First-principles data

Ba₄N₄ClF [C2, #5] by GGA-PBEsol => volume 21.3 Å³/atom
Tl2ZnF4 [I4/mmm], +2% biaxial strain in the (001) plane by r²SCAN => volume 17.1 Å³/atom
Hf₂Sn₃Te₁₀ [P3̄m1, #164], -2% biaxial strain in the (0001) plane by rev-vdW-DF2 => volume 31.0 Å³/atom
C₈H₈N₄O₂ [P2₁/c, #14] by HSE06+D3 => volume 8.9 Å³/atom; vs observed: volume 8.95 Å³/atom (100 K, diffraction)
IrCo₅Ag₂ [Amm2, #38], +1% uniaxial strain along [001] by r²SCAN => volume 13.1 Å³/atom
15R-SiC, +1.6% uniaxial strain along [1-100] by MEAM (force field) => volume 10.4 Å³/atom; vs observed: unstrained SiC (P3m1): volume 10.34 Å³/atom (diffraction)
CH₇P₇O₄ [Pc, #7], +2% biaxial strain in the (100) plane by PET-OMat-S+D3(BJ) (machine-learned potential) => volume 14.5 Å³/atom
ZrW2HfC4 [C2/m] by GGA-PBEsol => volume 11.2 Å³/atom
Ni₂Au₃CuSn₆ [P3̄1m, #162], P-31m order with 33% unlike pairs by r²SCAN => volume 19.9 Å³/atom
ordered In₀.₇₅Ga₀.₂₅Te₀.₇₅Se₀.₂₅ [Cm, #8], -0.75% uniaxial strain along [010] by GGA-PBEsol => volume 26.9 Å³/atom
CuTlTe₂ [I4̄2d, #122] by GGA-PBEsol => volume 30.6 Å³/atom
LiSe₈ [Cm, #8] by GGA-PBEsol => volume 27.0 Å³/atom
hexagonal Laves phase Mn₂Co₃Ge [P6₃/mmc, #194], -0.5% biaxial strain in the (11-20) plane by PET-OMat-S (machine-learned potential) => volume 12.5 Å³/atom
tetragonal YC₂, +2% uniaxial strain along [110] by GGA-PBEsol => volume 13.6 Å³/atom; vs observed: unstrained YC2 (I4/mmm): volume 13.95 Å³/atom (diffraction)
In₃B₃P₂Sb₃As [P1, #1] by GGA-PBEsol => volume 21.6 Å³/atom
Mg₅Ag₆In [Immm, #71] by r²SCAN => volume 18.2 Å³/atom
SiSe₂ [P3̄m1, #164] by PET-MAD-S 1.6+D3(BJ) (machine-learned potential) => volume 21.3 Å³/atom; vs observed: SiSe2 (Ibam): volume 28.28 Å³/atom (diffraction)
Zr₃RuZn₂ [P4/mmm, #123] by r²SCAN => volume 18.0 Å³/atom
K2MgCoH6 [P-3m1], at 2.5 GPa by HSE06 => volume 12.9 Å³/atom
SiSn [Cm], -0.5% biaxial strain in the (001) plane by LDA => volume 27.8 Å³/atom
K₂CaTa₂O₇ [I4/mmm, #139] by HSE06 => volume 14.2 Å³/atom
TiPtGe [P4/nmm], +0.75% biaxial strain in the (001) plane by rMS-RPBEl => volume 18.5 Å³/atom
Zr₂CrMnCo₂ [Cmcm, #63], +1.5% biaxial strain in the (100) plane by r²SCAN (remark: doubtful: it relaxed to a cell whose proportions differ from the given one's by over 8%) => volume 15.5 Å³/atom
POBr₃ [Pmn2₁, #31] by HSE06+D3 => volume 34.9 Å³/atom; vs observed: POBr3 (Pnma): volume 29.13 Å³/atom (diffraction)